First-principles data

* SrK4Se2F2 [P4/mmm, #123], +2.4% uniaxial strain along [001], other dimensions held: PBE+D3(BJ) calculated smallest direct gap 1.358 eV
* WO3 [P4/nmm, #129], +4.5% shear strain between [001] and [110]: GLLB-SC calculated bandgap 2.08 eV [experiment: unstrained WO3 (P21/c): band gap 2.7 eV]
* AlGa2YN4 [I-4m2, #119]: DFT (PBEsol) effective mass of electrons 0.26 m_e
* SnMnCu2 [Cmcm, #63]: r2SCAN meta-GGA near-Fermi-level density of states (DOS, window half-width ≈ 0.2 eV) 0.400 states/eV per atom, spin polarisation of the electronic states near the Fermi level -32.95 %, largest local spin magnetic moment μ_spin 3.904 Bohr magnetons [experiment: SnMnCu2 (Heusler, Fm-3m): ordered moment 4.1 μB (for Mn)]
* GaAlP2 [R3m], at 1.5 GPa: DFT (PBEsol) a-axis lattice constant 3.836 angstrom, c 18.79 angstrom, theoretical density 3.301 g/cc, mean distance to the closest neighbouring atom 2.347 angstrom, min. Al–1NN distance 2.349 angstrom, maximum distance from Al to its first-shell neighbors 2.354 angstrom
* Cd3SeTe2 [Imm2, #44]: Stillinger-Weber (force field) atomic volume 31.8 Å^3/atom
* BiBr [C2/m]: r2SCAN+D3(BJ) theoretical density 6.843 g/cc, mean distance to the closest neighbouring atom 2.940 angstrom, a-axis lattice constant 13.71 angstrom, unit cell dimension b 4.239 angstrom, c 10.21 angstrom, lattice parameter β (conventional cell) 109.2 °
* ordered Sn0.5Si0.5O2 [Pmn21, #31]: SevenNet-l3i5 (machine-learned potential) atomic volume 10.2 Å^3/atom
* B20 CoSi [P213, #198], -3% uniaxial strain along [001]: PET-OMat-S (machine-learned potential) energy relative to the unstrained structure 9.465 meV per atom, axial stress under uniaxial loading (tensile positive) -9.634 GPa
* InSc2YN4 [R3m, #160], -3.6% biaxial strain in the (0001) plane: DFT (PBEsol) hole effective mass (harmonic mean over directions) 0.401 m_e, energy relative to the unstrained structure 46.52 meV per atom, ⟨σ_∥⟩ (tension positive) -17.55 GPa
* zinc-blende InAs [F-43m, #216], -1.6% biaxial strain in the (001) plane: GFN1-xTB (tight binding) energy relative to the unstrained structure 1.980 meV per atom, ⟨σ_∥⟩ (tension positive) -0.725 GPa
* W3Se5S, sheet, +1% biaxial strain in its plane: GFN1-xTB (tight binding) energy relative to the unstrained structure 2.328 meV per atom, mean in-plane 2D stress (positive = tensile) 1.194 N/m
* FeMn2CSn [P4/mmm], -1.5% uniaxial strain along [100]: DFT (PBE) calculated bandgap 0.00 eV
* Au3Zn [Pm-3m]: DFT (PBE) (remark: without LO-TO splitting) highest phonon wavenumber at q = 0 (without LO–TO splitting) 147 1/cm
* rhombohedral Bi2Se3: r2SCAN+D4 single-crystal elastic constant C13 17.86 GPa, single-crystal elastic constant C33 33.00 GPa, single-crystal elastic constant C44 16.75 GPa, Poisson's ratio (Hill) 0.245
* Al3Rh2Pt [Cmmm, #65]: PET-OMAD-S (machine-learned potential) polycrystalline shear modulus in the Voigt-Reuss-Hill approximation 87.36 GPa, Hill-averaged Young's modulus 227.5 GPa, Poisson's ratio (Hill) 0.302, longitudinal wave speed c_L in a polycrystal 5.587 km/s, polycrystalline shear wave velocity 2.975 km/s, Debye characteristic temperature from elastic data 415.5 K
* β-RuTa: DFT (PBEsol) E_form -0.25 eV per atom
* WP [P-6m2, #187]: r2SCAN meta-GGA near-Fermi-level density of states (DOS, window half-width ≈ 0.2 eV) 0.370 states/eV per atom, mean carrier speed at the Fermi energy 6.924 10⁵ m/s
* AlY3O6 [Cm, #8]: DFT (PBEsol) mean distance between the Y site and its first-shell neighbors 2.236 angstrom
* AlTlMg2 [F-43m, #216]: PBEsol+D3(BJ)-ATM E_form 0.12 eV per atom
* Zr3Sn3N8 [R3]: MACE-MPA-0 (machine-learned potential) E_form -0.50 eV per atom
* InLiTe2 [P3m1, #156]: DFT (PBEsol) (remark: doubtful) single-crystal elastic constant C44 5.96 GPa, Poisson's ratio (Hill) 0.353, longitudinal wave speed c_L in a polycrystal 2.687 km/s, polycrystalline shear wave velocity 1.281 km/s, Debye characteristic temperature from elastic data 135.1 K
* InGaN2 [Cm], +1.8% shear strain between [100] and [010]: PBE0@PBE calculated smallest direct gap 2.100 eV [experiment: In0.5Ga0.5N (alloy, wurtzite, P63mc): band gap 1.75 eV (film, 295 K, optical absorption)]
* NaZnAs [P4/nmm]: HSEsol calculated smallest direct gap 1.199 eV